Calculated properties

HSE06+BSE predicts that Ba2HFI2 (P-4m2) (+1.6% [110] uniaxial strain, lateral dimensions fixed) has a n at 589 nm including e–h interaction of 2.245.
Experimentally, BaAl2O4 (P63) has a refractive index of 1.683 (at 589 nm). HSE06+BSE gives BaAl2O4 (barium monoaluminate) (C2) a n at 589 nm including e–h interaction of 1.799.
HSE06+BSE predicts that hexagonal cesium magnesium trichloride (P6_3/mmc) has a n at 589 nm including e–h interaction of 1.785.
As measured, Ge2N2O (phase not stated) has a refractive index of 1.8 (film, GeO2 layer nitrided by long ammonia anneal). HSE06+BSE predicts that Ge2N2O (Cmc2_1) has a n at 589 nm including e–h interaction of 2.062.
HSE06+BSE gives Ga2AlN3 (P3m1) (+3% [0001] uniaxial strain, lateral dimensions fixed) a n at 589 nm including e–h interaction of 2.369.
Measurements on SiC (P63mc) find a refractive index of 2.67 (α, 6H). HSE06+BSE gives 6H-carborundum a n at 589 nm including e–h interaction of 2.660.
Experiment gives GaAl2N3 (alloy, P63mc) a refractive index of 2.176 (film, in the basal plane, prism coupling at 632.8 nm). HSE06+BSE gives GaAl2N3 (Imm2) (at 10 GPa) a n at 589 nm including e–h interaction of 2.257.
G0W0+BSE predicts that Na2InAlSe4 (I-4) has a n at 589 nm including e–h interaction of 2.361.
HSE06+BSE gives Mg2TaN3 (Cmc21) a n at 589 nm including e–h interaction of 2.436.
HSE06+BSE gives MgZnSe2 (Pmn2_1) a n at 589 nm including e–h interaction of 2.622.
HSE06+BSE predicts that Al2B3N5 (Imm2) has a n at 589 nm including e–h interaction of 2.165.
HSE06+BSE predicts that LiZn2GaO4 (I-42m) has a n at 589 nm including e–h interaction of 1.986.
As measured, Ga2O3 (C2/m) at ambient pressure has a refractive index of 1.84 (single crystal, at 980 nm, lower of two values). HSE06+BSE gives monoclinic gallia (15 GPa) a n at 589 nm including e–h interaction of 1.944.
HSE06+BSE gives Cs3F2Br (P-3m1) (keeping the Cs3F2Cl lattice) a n at 589 nm including e–h interaction of 1.737.
HSE06+BSE predicts that SrZrO3 (strontium zirconium oxide) (R-3c) has a n at 589 nm including e–h interaction of 2.178.
G0W0+BSE predicts that MgCdS2 (R3m) (uniaxial [0001] strain of -0.5%) has a n at 589 nm including e–h interaction of 2.323.